With r²SCAN, we obtain for ordered Ge0.5Si0.5C (space group No. 115) (at 10 GPa) a cell length a of 3.111 Å, a c-axis length of 4.391 Å, a ρ of 4.873 g/cm3, an average nearest-neighbor distance of 1.887 Å, a smallest first-neighbour distance of germanium of 1.940 Å and a longest Ge bond length in the first coordination shell of 1.940 Å.
Calculations on Al4InNAs4 (space group No. 44) with PBEsol (remark: doubtful: the gap is so narrow that the bands may be inverted) yield a harmonic average of the effective mass of holes over crystal directions of 0.353 m₀.
Calculations on ordered Hf0.75Zr0.25 (space group No. 65) with r²SCAN yield a ΔEf of 0.08 eV atom⁻¹.
Calculations on BeZn2STe2 (space group No. 44) with DD-PBE0 yield a calculated band gap Eg of 2.13 eV.
Calculations on Mg3CdGe8 (space group R-3m) with r²SCAN (remark: without LO-TO splitting) yield a highest-frequency Γ mode without LO–TO splitting of 270 cm⁻¹.
With vdW-DF2, we obtain for SrCaOTe (space group P63mc) a ΔEf of -2.30 eV atom⁻¹.
Calculations on MgCd3Zn2S6 (space group P3m1) with r²SCAN yield a softest optical mode frequency at q = 0 (negative if unstable) of 29.33 cm⁻¹, a mean phonon thermal conductivity κph at a temperature of 300 K of 7.058 W m-1 K-1, a basal-plane (⊥ c) lattice thermal conductivity at T = 300 K of 8.317 W m-1 K-1 and an average κL at 300 K (isotopically pure) of 7.311 W m-1 K-1.
In the lab, unstrained CdSe (zincblende, F-43m) shows a band gap of 1.67 eV. Calculations on zinc-blende CdSe (space group No. 216) (+3% uniaxial strain along [111]) with rMGGAC yield a calculated band gap Eg of 1.72 eV.
With PBE0, we obtain for Th2NAsO (space group No. 156) (+1.5% biaxial strain in the (0001) plane) a calculated band gap Eg of 2.32 eV.
Calculations on Sr2PtAl (space group No. 160) (+1% uniaxial strain along [11-20]) with r2SCAN+SOC yield a density of electronic states g(E) within roughly 0.2 eV on either side of the Fermi level of 0.776 states/eV per atom and an average band velocity magnitude at EF of 4.222 10⁵ m/s.
Calculations on Na2GeTeO6 (space group No. 148) with r²SCAN yield a harmonic average of the effective mass of holes over crystal directions of 2.250 m₀.
With WC, we obtain for MoPt2 (space group Fd-3m) a ΔEf of 0.17 eV atom⁻¹.
With r2SCAN+rVV10, we obtain for BS (space group No. 160) a ΔEf of -0.53 eV atom⁻¹.
Measurements on HgMoO4 (C2/c) find a = 11.282, b = 6.055, c = 5.154 Å (structure determination, on the paper's own axes). Calculations on HgMoO4 (space group No. 15) (-1.2% biaxial strain in the (100) plane) with r²SCAN yield a lattice parameter b of 6.062 Å, a c-axis length of 5.077 Å, a ρ of 7.354 g/cm3, an average nearest-neighbor distance of 1.845 Å, a smallest first-neighbour distance of molybdenum of 1.723 Å and a longest Mo bond length in the first coordination shell of 1.931 Å.
With HSE06, we obtain for Sc6ZnHg2Al3 (space group No. 65) a ΔEf of -0.48 eV atom⁻¹.
With r²SCAN, we obtain for Sc2GaN3 (space group No. 71) (-1.2% biaxial strain in the (001) plane) a longest Ga bond length in the first coordination shell of 2.219 Å and an out-of-plane strain ε⊥ for the (001) orientation of 0.622 %.
With PBEsol, we obtain for ordered Sc0.4In0.2Al0.4N (space group No. 166) an elastic stiffness c13 of 95.83 GPa, an elastic stiffness c33 of 479.5 GPa, an elastic stiffness c44 of 137.0 GPa, a Poisson's ratio (Voigt–Reuss–Hill average) of 0.225, a longitudinal sound speed in the polycrystalline material of 8.896 km/s and a shear sound speed (polycrystalline) of 5.297 km/s.
When unstrained SiO2 (P42/mnm) is measured, the optical gap is 8.75 eV (single crystal, 290 K, optical absorption threshold). With HSE06, we obtain for orthorhombic tridymite (SiO2) (space group C2221) (+1.6% uniaxial strain along [100]) a calculated lowest direct bandgap of 7.351 eV, a strain energy Es of 0.714 meV atom⁻¹ and a uniaxial normal stress (compression negative) of 0.914 GPa.
Calculations on Y2C3N6 (space group No. 12) with GW (G0W0 from r2SCAN) yield a calculated lowest direct bandgap of 4.370 eV.
Calculations on Cs2CaMnBr6 (space group No. 164) with PET-OMat-S (machine-learned potential) yield a mean atomic volume of 37.7 Å^3/atom.
Calculations on ordered W0.5Mo0.5Te0.5SSe0.5 (space group No. 6) with rVV10 (remark: doubtful: it relaxed to a cell whose proportions differ from the given one's by over 8%) yield a ΔEf of -0.60 eV atom⁻¹.
Calculations on Lu2Cl3I3 (space group P-6) with DD-RSH-CAM yield a calculated band gap Eg of 4.02 eV.
Calculations on ordered Hf1.5Ti0.5Rh (space group No. 99) (-0.75% biaxial strain in the (001) plane) with HSE06 yield a calculated band gap Eg of 0.00 eV.
With LDA, we obtain for Bi2Ti4O11 (space group No. 12) a ΔEf of -2.80 eV atom⁻¹.
With HSE06, we obtain for MgTiF6 (space group No. 225) a calculated band gap Eg of 6.84 eV.
With LDA, we obtain for AgTl2AlF6 (space group No. 225) a ΔEf of -2.58 eV atom⁻¹.
With PBEsol+U, we obtain for SrNbNO2 (space group No. 108) a mean atomic volume of 13.1 Å^3/atom.
Calculations on AlBAsSb (space group R3m) with r²SCAN (remark: doubtful: the cell's symmetry or starting geometry may have kept it from a lower structure) yield a cell length a of 3.870 Å, a c-axis length of 19.67 Å, a ρ of 4.577 g/cm3, an average nearest-neighbor distance of 2.331 Å, a smallest first-neighbour distance of antimony of 2.278 Å and a longest Sb bond length in the first coordination shell of 2.540 Å.
With SOGGA11, we obtain for SrNb2Si2C (space group No. 123) a ΔEf of -0.51 eV atom⁻¹.
With r²SCAN, we obtain for InBiV2O8 (space group I-4m2) an electron effective mass of 2.88 m₀.
With rVV10, we obtain for Hf2TiTe6 (space group No. 164) an elastic stiffness c33 of 44.04 GPa, an elastic stiffness c44 of 14.67 GPa and a Poisson's ratio (Voigt–Reuss–Hill average) of 0.237.
Calculations on Mg3Y4Al (space group No. 123) with r²SCAN yield a ρ of 3.560 g/cm3, an average nearest-neighbor distance of 3.238 Å, a cell length a of 3.742 Å, a c-axis length of 15.17 Å and a mean distance between the Y site and its first-shell neighbors of 3.384 Å.